Simulation summary

crystal; symmetry; method; result; observed
CdCuS2; P3m1; PET-MAD-S 1.6 (machine-learned potential); "modulus of rigidity (Hill average) 17.62 GPa; Young's modulus (Voigt–Reuss–Hill average) 48.61 GPa; c11 90.76 GPa; c12 54.33 GPa; c13 47.45 GPa; c33 130.4 GPa"; -
GeTi2O6; C2; MACE-MPA-0 (machine-learned potential); "modulus of rigidity (Hill average) 17.03 GPa; Young's modulus (Voigt–Reuss–Hill average) 39.51 GPa; isotropic Poisson ratio (VRH) 0.160; polycrystalline longitudinal sound velocity 3.960 km/s; transverse wave speed cT in a polycrystalline solid 2.520 km/s; θD from the mean sound velocity 313.7 K"; -
In2NP; P-4m2; DFT (LDA); "modulus of rigidity (Hill average) 37.44 GPa; Young's modulus (Voigt–Reuss–Hill average) 99.70 GPa; c11 160.9 GPa; c12 61.59 GPa; c13 82.57 GPa; c33 115.7 GPa"; -
TiSiC2; P63mc; SevenNet-0 (machine-learned potential); "modulus of rigidity (Hill average) 64.71 GPa; Young's modulus (Voigt–Reuss–Hill average) 174.1 GPa; c11 305.1 GPa; c12 144.1 GPa; c13 126.0 GPa; c33 285.5 GPa"; -
NaMnAs; P4/nmm; PET-OMat-S (machine-learned potential); "modulus of rigidity (Hill average) 27.38 GPa; Young's modulus (Voigt–Reuss–Hill average) 66.66 GPa; isotropic Poisson ratio (VRH) 0.217; polycrystalline longitudinal sound velocity 4.085 km/s; transverse wave speed cT in a polycrystalline solid 2.455 km/s; θD from the mean sound velocity 305.0 K"; -
Hg5S3Te2; I-4m2; Stillinger-Weber (force field); "modulus of rigidity (Hill average) 16.86 GPa; Young's modulus (Voigt–Reuss–Hill average) 45.78 GPa; c11 70.94 GPa; c12 39.03 GPa; c13 47.32 GPa; c33 74.46 GPa"; -
cubic barium titanium oxide; -; DFT-PBE; "modulus of rigidity (Hill average) 107.9 GPa; Young's modulus (Voigt–Reuss–Hill average) 264.6 GPa; c11 278.7 GPa; c12 101.7 GPa; c44 123.3 GPa"; "Young's modulus 120 GPa (cubic, ceramic, above Tc), C11 214 GPa (cubic), C12 140 GPa (cubic), C44 119 GPa (cubic); BaTiO3 (tetragonal, P4mm): shear modulus 67 GPa (polycrystal, 293 K)"
ordered Hg0.5Zn0.5S; P63mc; vdW-DF2; "modulus of rigidity (Hill average) 17.26 GPa; Young's modulus (Voigt–Reuss–Hill average) 46.28 GPa; c11 68.85 GPa; c12 38.87 GPa; c13 32.66 GPa; c33 92.32 GPa"; -
CaMnSSe; Cm; PET-OMat-S (machine-learned potential); "modulus of rigidity (Hill average) 28.74 GPa; Young's modulus (Voigt–Reuss–Hill average) 74.52 GPa; isotropic Poisson ratio (VRH) 0.296; polycrystalline longitudinal sound velocity 5.018 km/s; transverse wave speed cT in a polycrystalline solid 2.700 km/s; θD from the mean sound velocity 321.8 K"; -
FeCo3Ni; R3m; MEAM (force field); "modulus of rigidity (Hill average) 80.61 GPa; Young's modulus (Voigt–Reuss–Hill average) 212.9 GPa; c11 319.6 GPa; c12 142.9 GPa; c13 129.7 GPa; c33 339.1 GPa"; -
rutile stannic oxide; -; DFT-PBEsol; "modulus of rigidity (Hill average) 87.76 GPa; Young's modulus (Voigt–Reuss–Hill average) 228.2 GPa; c11 228.6 GPa; c13 142.8 GPa; c33 402.8 GPa"; shear modulus 101.7 GPa, Young's modulus 230 GPa (typical, dense ceramic), C11 261.7 GPa (single crystal), C13 155.5 GPa (cassiterite (rutile structure), 298 K), C33 449.6 GPa (single crystal)
MoPd2Co3Si3; Amm2; MACE-MPA-0 (machine-learned potential); "modulus of rigidity (Hill average) 80.00 GPa; Young's modulus (Voigt–Reuss–Hill average) 212.6 GPa; isotropic Poisson ratio (VRH) 0.329; polycrystalline longitudinal sound velocity 6.079 km/s; transverse wave speed cT in a polycrystalline solid 3.070 km/s; θD from the mean sound velocity 442.9 K"; -